Simulation summary

According to DFT (PBEsol), lithium silver chloride (Li4AgCl5) (space group R3m) (in the Li4AgBr5 lattice) (remark: without LO-TO splitting) has a highest Γ-point phonon frequency of 341 1/cm.

At the DFT (PBEsol) level, scandium bismuth oxide (ScBiO3) (space group C2/m) shows an E_f of -2.41 eV/atom.

According to PBEsol+DMFT, the La-Y-Pd compound LaYPd2 (space group P4/mmm) (in the LaYAg2 lattice) has a highest long-lived on-site d-electron moment in the paramagnetic (PM) phase of 0.018 Bohr magnetons, a maximum instantaneous local moment of a d shell of 0.709 Bohr magnetons and a m*/m_band of 1.006.

At the HSE03 level, the Ti-Ir compound TiIr5 (space group Cmmm) (remark: without LO-TO splitting) shows a highest Γ-point phonon frequency of 267 1/cm.

At the hybrid DFT (HSE06) level, lithium thallium zirconium fluoride (LiTlZrF6) (space group P312) shows a calculated E_g (direct) of 6.874 eV.

At the DFT (r2SCAN) level, MgCdZr2Zn2 (space group Imma) shows a V/N of 19.3 Å³ per atom.

At the r²SCAN+rVV10 level, molybdenum zirconium selenide (Mo3ZrSe8) (space group P-3m1) (in the Hf3ZrSe8 lattice) shows a calculated energy gap of 0.00 eV.

According to hybrid DFT (HSE06), yttrium gallium fluoride (YGaF6) (space group Fm-3m) has a calculated E_g (direct) of 9.021 eV.

According to DFT (r2SCAN), CdSnTeO6 (space group P312) has a calculated energy gap of 2.19 eV.

At the hybrid DFT (HSE06) level, ordered Ga0.25Al0.75As (space group Pmm2) shows a V/N of 22.9 Å³ per atom.

According to MS-PBEl, KRbAsOF5 (space group Imm2) has a m_e* of 0.99 m_e.

At the PBEsol+U level, the Sc-Ni-Ag compound ScNi4Ag (space group F-43m) shows a density of states N(E) averaged over approximately E_F ± 0.2 eV of 1.069 states/eV per atom.

At the G0W0+BSE level, HfZr2TiO8 (space group Cmm2) shows a binding energy of the lowest zero-momentum exciton of 0.702 eV and a refractive index at λ = 589 nm from the Bethe–Salpeter equation of 2.196.

At the rVV10 level, LaY2F3At6 (space group Cm) shows a V/N of 31.1 Å³ per atom.

At the SevenNet-0 (machine-learned potential) level, VH4O2Br2 (space group C2/m) (remark: not the ground state; doubtful: it relaxed to a cell whose proportions differ from the given one's by over 8%) shows a highest phonon frequency at q = 0 for the cell used in the calculation of 3430 1/cm.

At the DD-r²SCANH level, LiYSSe (space group R3m) shows a calculated energy gap of 3.19 eV.

In the lab, FeAl (Pm-3m) at ambient pressure shows a band gap of 0 eV (metallic, no gap). According to TPSS, FeAl (space group Imma) (at 6 GPa) has a calculated energy gap of 0.00 eV.

According to DFT (r2SCAN), Cd3Zn2S4Se (space group R3m) has a m_e* of 0.15 m_e.

At the PET-OMat-S (machine-learned potential) level, ordered Ta1.5Nb1.5C2 (space group Amm2) shows a V/N of 12.3 Å³ per atom.

At the DFT (PBEsol) level, TaAsO (space group P2_1/c) shows an E_f of -1.29 eV/atom.

According to SevenNet-0+D3(BJ) (machine-learned potential), BeHg3S2Se2 (space group Fmm2) ((001)-plane biaxial strain: +1%) has a strain-induced change in total energy of 0.710 meV/atom and an average of the two in-plane principal stresses (tension taken as positive) of 0.469 GPa.

According to r²SCAN+D3(BJ)-ATM, copper zinc iodide (Cu2ZnI4) (space group I-42m) (+2% strain along [100], no Poisson relaxation) has a strain-induced change in total energy of 1.343 meV/atom and a uniaxial stress σ (positive in tension) of 0.692 GPa.

At the r²SCAN+D3(BJ) level, CaB2HfO6 (space group R-3c) (remark: doubtful: it includes the strain energy of another functional's geometry) shows an E_f of -3.21 eV/atom.

At the hybrid DFT (HSE06) level, ordered In0.25Al0.75P (space group Pmm2) shows a calculated energy gap of 2.19 eV.